ZrRhPtAu (Pmmm)
functional: SCAN+rVV10
near-Fermi-level density of states (DOS, window half-width ≈ 0.2 eV): 0.086 states/eV per atom

strontium orthovanadate (R-3m), under biaxial strain of +3% in the (10-10) plane, other dimensions fixed
functional: DFT (PBEsol)
min. optical phonon freq. at Γ (imag. as negative): -86.52 1/cm
average electronic part of the relative permittivity: 3.791
direction-averaged n(0): 1.947

tetragonal VIr, (100) plane strained biaxially by +1%
functional: r2SCAN meta-GGA
mean atomic volume: 13.8 Å³/atom
experimental value: unstrained VIr (P4/mmm): volume = 13.79 Å³/atom (diffraction)

tetragonal strontium molybdate(VI)
functional: DD-RSH-CAM
calculated direct gap Eg,dir: 7.068 eV

TiPtCu (P4/nmm)
functional: LDA (VWN)
calculated Eg: 0.00 eV

Cu2ZnAsS4 (I-42m)
functional: r2SCAN meta-GGA
near-Fermi-level density of states (DOS, window half-width ≈ 0.2 eV): 0.376 states/eV per atom

NaGeP (R3m)
functional: DFT-LDA
mean atomic volume: 20.9 Å³/atom

MgCdZn (Imma)
functional: MACE-MPA-0 (machine-learned potential)
mean atomic volume: 19.7 Å³/atom

InGa2BAs4 (Pm)
functional: HSE06 hybrid DFT
effective mass of electrons: 0.07 m0

BaMgOPo (P6_3mc), (0001) plane strained biaxially by +1%
functional: DFT-LDA
mean atomic volume: 27.4 Å³/atom

Ca2SnSe3 (P-3m1)
functional: WC
mean atomic volume: 26.0 Å³/atom

InHfZn (I4mm)
functional: OFR2
enthalpy of formation: -0.11 eV atom⁻¹

Sc2Ag3 (I4/mmm)
functional: r2SCAN meta-GGA
remark: without LO-TO splitting
highest optical phonon frequency at Γ: 223 1/cm

Zr3CuZn2 (P4/mmm)
functional: HSE06 hybrid DFT
remark: doubtful: it includes the strain energy of another functional's geometry
enthalpy of formation: -0.20 eV atom⁻¹

Ru7Ir (P-6m2)
functional: PET-OMAD-S (machine-learned potential)
enthalpy of formation: -0.01 eV atom⁻¹

Ti3Mo (Cmcm)
functional: PET-OMAD-S (machine-learned potential)
VRH shear modulus G: 24.68 GPa
Young's modulus (Voigt–Reuss–Hill average): 69.41 GPa
Voigt-Reuss-Hill Poisson ratio ν_VRH: 0.406
aggregate compressional wave velocity VP: 4.999 km s⁻¹
aggregate shear-wave velocity VS: 1.986 km s⁻¹
ΘD (elastic): 266.5 K
experimental value: Ti0.75Mo0.25 (alloy, bcc (β), Im-3m): Debye temperature = 320 K (calorimetric, low-temperature specific heat)

Zn5S2Se2Te (R3m), (10-10) plane strained biaxially by +3%
functional: HSE06 hybrid DFT
mean atomic volume: 23.8 Å³/atom

delafossite silver indium oxide (R-3m), -2.4% uniaxial deformation along [1-100]
functional: r2SCAN meta-GGA
calculated direct gap Eg,dir: 1.476 eV
experimental value: unstrained AgInO2 (3-layer polytype, R-3m): smallest direct gap = 3.0 eV (powder, diffuse reflectance)

Pd2Ni4ZnCd5 (I4/mmm), pressure: 1.5 GPa
functional: HSE12s
calculated Eg: 0.00 eV

HfAuCuIn (F-43m)
functional: DFT (PBEsol)
min. optical phonon freq. at Γ (imag. as negative): 105.3 1/cm
λ: 0.435
mean free path of electrons at 300 K: 6.645 nm

BaCuAs (P-6m2)
functional: PET-OMat-S (machine-learned potential)
bulk elastic modulus: 51 GPa

Mg2Pt6C (Fm-3m)
functional: PET-MAD-S 1.6 (machine-learned potential)
VRH shear modulus G: 53.40 GPa
Young's modulus (Voigt–Reuss–Hill average): 144.5 GPa
C11: 241.5 GPa
C12: 125.3 GPa
C44: 50.48 GPa
Voigt-Reuss-Hill Poisson ratio ν_VRH: 0.353

Hf3Bi (Pm-3n), cell parameters taken from Nb3Bi
functional: r2SCAN meta-GGA
average nearest-neighbor distance: 2.755 angstrom
⟨d⟩ from the Hf site to its 14 NNs: 3.110 angstrom

AlBP2 (P-4m2)
functional: mTASK
calculated Eg: 1.50 eV